DFT results

Within GFN1-xTB (tight binding), GaB3N3P (R3m, rhombohedral) is found to have a lowest zone-center optical phonon frequency (negative if imaginary) of 123.1 cm⁻¹.
FeBe3 (P4/mmm, tetragonal) (uniaxially strained by +1.6% along [110]) was studied in rev-vdW-DF2 (remark: not the ground state), where its mean density of states in a window of roughly ±0.4 eV centred on EF equals 0.553 states/eV per atom, its maximum local spin moment equals 1.058 Bohr magnetons, its energy relative to the unstrained structure equals 1.730 meV atom⁻¹ and its σ (uniaxial, tension positive) equals 3.626 GPa.
Within r2SCAN, Cu2ScAlO4 (R-3m, rhombohedral) (superlattice period 2 + 2) is found to have a direction-averaged lattice contribution to the thermal conductivity at 300 K of 15.77 W/(m K), a basal-plane (⊥ c) lattice thermal conductivity at T = 300 K of 13.05 W/(m K), a κL,c(300 K) of 21.21 W/(m K) and an orientation-averaged phonon thermal conductivity at 300 K for isotopically pure material of 15.94 W/(m K).
scheelite-type hafnium silicate (I41/a, tetragonal) was studied in PBEsol (remark: without LO-TO splitting), where its highest phonon wavenumber at q = 0 (without LO–TO splitting) equals 878 cm⁻¹. As measured, HfSiO4 (I41/amd) has a highest zone-centre phonon of 1018 cm⁻¹ (Raman spectroscopy).